Calculated properties

## Hg2 Sb2 Zn1 in P3m1, (0001) biaxial strain, ε = +0.5%
TM results
volume: 25.0 Å^3/atom

## Cd3 S1 Sn1 Te3 in P3m1, (11-20) biaxial strain, ε = -0.8%
HSE06 results
volume: 33.8 Å^3/atom

## Ag4PbBi in F-43m
WC results
volume: 21.0 Å^3/atom

## Al5 As3 In1 P3 in P3m1
CHGNet 0.3.0 (machine-learned potential) results
volume: 22.9 Å^3/atom

## As7 B3 Ga4 in R3m, (0001) biaxial strain, ε = -1%
r2SCAN results
volume: 18.5 Å^3/atom

## Lu2 Pd6 Sc3 Y1 in Immm
r2SCAN results
volume: 19.2 Å^3/atom

## Mn2 Zr7 in C2/m
PET-OMat-S (machine-learned potential) results
volume: 20.1 Å^3/atom

## C4H10N2O4 in P212121, at 2 GPa
r²SCAN+rVV10 results
volume: 7.2 Å^3/atom
measured: C4H10N2O4 (P212121) at ambient pressure: volume 8.11 Å³/atom (diffraction)